| Crystal | Symmetry | System | Functional | Remark | Result | lab value |
|---|---|---|---|---|---|---|
| ordered Hg$_{0.5}$Zn$_{0.5}$Se$_{0.5}$Te$_{0.5}$ | R3m | -3% strain applied along the [0001] axis | PBE+D3(BJ) | - | volume per atom 28.2 Å3/atom | - |
| SeSi$_3$O$_8$ | C2 | - | MACE-MPA-0 (machine-learned potential) | - | volume per atom 15.1 Å3/atom | - |
| ordered AlP$_{0.25}$Sb$_{0.75}$ | Amm2 | at the lattice parameters of Ga$_4$PSb$_3$ | GGA-PBE | - | average nearest-neighbor distance ⟨d$_{NN}$⟩ 2.549 Å; average of the 4 shortest interatomic distances from the Al site 2.621 Å | - |
| Al$_2$S$_3$ | R$\bar{3}$c | biaxial ε$_∥$ = -1.5%, (0001) plane | GGA-PBE | - | ε$_⊥$ (normal to the (0001) plane) 0.879 % | - |
| Ti$_3$SrBa$_2$O$_9$ | Amm2 | (001) biaxial strain, ε$_∥$ = +2.4%, ε$_⊥$ = 0 | GGA-PBEsol | - | average nearest-neighbor distance ⟨d$_{NN}$⟩ 2.062 Å; shortest Sr nearest-neighbour distance 2.608 Å; longest Sr bond length in the first coordination shell 2.901 Å | - |
| 1T-CrSe$_2$ | - | +1% strain applied along the [11$\bar{2}$0] axis | rVV10 | - | total magnetic moment per atom 0.74 μB/atom | - |
| zinc-blende GaN | F$\bar{4}$3m | biaxial ε$_∥$ = +2.4%, (001) plane | GGA-PBEsol | - | volume per atom 11.6 Å3/atom | unstrained GaN (P63mc): volume 11.52 Å³/atom (diffraction) |
| ordered InP$_{0.2}$Sb$_{0.8}$ | R3m | - | PET-OMAD-S (machine-learned potential) | - | K$_0$ 44 GPa | - |
| GaSbSeTe$_2$ | Imm2 | +0.5% strain applied along the [001] axis | GGA-PBEsol | - | elastic strain energy 0.084 meV atom⁻¹; σ (uniaxial, tension positive) 0.299 GPa | - |
| NiMnAsBr | P3m1 | under an applied pressure of 4 GPa | GGA-PBEsol | - | volume per atom 16.0 Å3/atom | - |
| ZrPtSi | Pnma | +3% biaxial strain in the (001) plane | MACE-MPA-0 (machine-learned potential) | - | minimum optical phonon frequency ω$_{min}$ at the Γ point (imaginary modes negative) 61.72 cm⁻¹ | - |
| Cu$_5$Ag$_2$Co | P3m1 | - | EAM (force field) | without LO-TO splitting | top zone-centre optical mode 261 cm⁻¹ | - |
| Co3Fe | Pm-3m | - | SevenNet-l3i5 (machine-learned potential) | - | minimum optical phonon frequency ω$_{min}$ at the Γ point (imaginary modes negative) 137.7 cm⁻¹ | - |
| Na2ZnSiO4 | Pc | -1.2% biaxial strain in the (001) plane | GGA-PBE | - | volume per atom 12.9 Å3/atom | unstrained Na2ZnSiO4 (Pc): volume 12.51 Å³/atom (diffraction) |
| Mo2SSe2Te | Pm | - | r2SCAN+D3(BJ) | - | electron effective mass m* 0.78 m_0 | - |
| 4H-Ge | - | biaxial ε$_∥$ = +2%, (0001) plane | LDA | - | volume per atom 22.5 Å3/atom | unstrained Ge (Fd-3m): volume 22.63 Å³/atom (diffraction) |